First-principles data

compound	space group	system	experiment	theory	shear modulus [GPa]	E [GPa]
P4S9	P21/c	-	-	r²SCAN+rVV10	4	11
MnTaO4	P-1	-	-	r²SCAN+U	81	211
Ga4GeO7	Pmn21	-	-	r²SCAN	23	59
Ti2CrRh	Fm-3m	-	-	r²SCAN	69	180
Mn2AlB2 MAB phase	-	no spin	Mn2AlB2 (Cmmm): shear modulus = 102 GPa (with 9 to 12 vol% of impurity phases, at 300 K, by resonant ultrasound spectroscopy, on a polycrystal), Young's modulus = 243 GPa (with 9 to 12 vol% of impurity phases, at 300 K, by resonant ultrasound spectroscopy, on a polycrystal)	r²SCAN	195	466
RbTlGeS3	C2/m	-	-	r²SCAN+rVV10	8	21
In2BiP	I-42d	-	-	r²SCAN+rVV10	24	62
BeGeN2	Pna21	-	-	r²SCAN	157	377